Simulation summary

With PET-OMAD-S (machine-learned potential), we obtain for α-tin (space group Fd-3m) a Vickers hardness (empirical estimate) of 2.787 GPa, a longitudinal speed of sound in a polycrystal of 3.424 km/s, a transverse speed of sound in a polycrystal of 1.805 km/s and an elastic Debye temperature of 184.0 K. Measurements on it find a Debye temperature of 210 K (gray, calorimetric, low-temperature limit). Measurements on Sn (I41/amd) find a longitudinal speed of sound of 3.32 km/s (polycrystal, 295 K) and a transverse speed of sound of 1.67 km/s (polycrystal, 295 K). Measurements on Sn (body-centred tetragonal, I41/amd) find a Vickers hardness of 5.2 kgf/mm².

With RPBE, we obtain for TaW (space group Cmmm) (+3% [100] uniaxial strain) a density of states within about 0.2 eV of the Fermi level of 0.761 states/eV per atom, a mean Fermi velocity of 6.140 10⁵ m/s, an energy relative to the unstrained cell of 9.971 meV/atom and a uniaxial stress, positive in tension of 6.304 GPa.

Calculations on PbSnSSe (space group R3m) with PET-OMat-S (machine-learned potential) yield a lowest optical phonon at the zone centre (negative if imaginary) of 21.18 cm⁻¹.

With TPSS, we obtain for PdAu (space group R-3m) a mean Fermi velocity of 5.209 10⁵ m/s.

Calculations on In2Al3P4As (space group R3m) with B3LYP yield a calculated band gap of 2.6 eV.

With DFT-PBEsol, we obtain for barium zinc tungstate (Ba2ZnWO6) (space group Fm-3m) a mean electron effective mass of 1.44 electron masses.

With MACE-MPA-0 (machine-learned potential), we obtain for PdNi2 (space group Immm) a shear modulus (Hill average) of 72.94 GPa, a Young's modulus (Hill average) of 193.0 GPa, a Poisson's ratio (Hill average) of 0.323, a longitudinal speed of sound in a polycrystal of 5.313 km/s, a transverse speed of sound in a polycrystal of 2.717 km/s and an elastic Debye temperature of 390.1 K.

With DFT-PBE, we obtain for MgSiN2 (space group P3m1) (remark: without LO-TO splitting) a highest zone-center phonon frequency of 1024 cm⁻¹. Measurements on MgSiN2 (wurtzite-derived orthorhombic, Pna21) find a highest zone-centre phonon of 1026 cm⁻¹ (powder, Raman).